compound	symmetry	system	theory	remark	work function Φ [eV]	experimental value
gamma-triphosphorus pentanitride(100) surface	-	3.9 Å slab	PBE+D4	-	5.18	-
RuAl2	I4/mmm	(100) surface, 12.5 Å film	r2SCAN	-	4.28	-
Fe	Fm-3m	(001) surface, 15.3 Å film	PBEsol	doubtful	5.04	Fe (Im-3m): work function = 4.67 eV ((001) face)
TiGeSi(001) surface	No. 15	10.9 Å slab	RPBE	-	3.78	-
Bi₂NiPd(112̄0) surface	No. 164	6.3 Å slab	PBE	-	4.22	-
antimony	-	thin (0001)-oriented layer, about 15 Å thick, with arsenic in place of the outermost antimony	PBEsol	doubtful	4.96	-
MnP-type tungsten phosphide(100) surface	No. 62	5.7 Å slab	PBEsol	-	5.11	-
β-zirconium monosilicide(010) surface	No. 63	14.8 Å slab	PBE	-	3.17	-
C49 TiSi2	Cmcm	(001) surface, 5.3 Å film	PBEsol	-	4.53	TiSi2 (Fddd): work function = 4 eV
Sn₂Zr₂S₅Se₃	No. 6	two-dimensional (2D) nanosheet, 2-layer	PBE+D3(BJ)	doubtful	6.01	-
MoSTe	No. 156	two-dimensional (2D) nanosheet, 3-layer	PBE+D3(BJ)	doubtful	3.61	-
tetrapalladium sulfide(100) surface	No. 114	7.7 Å slab	PBE+rVV10L	-	4.90	-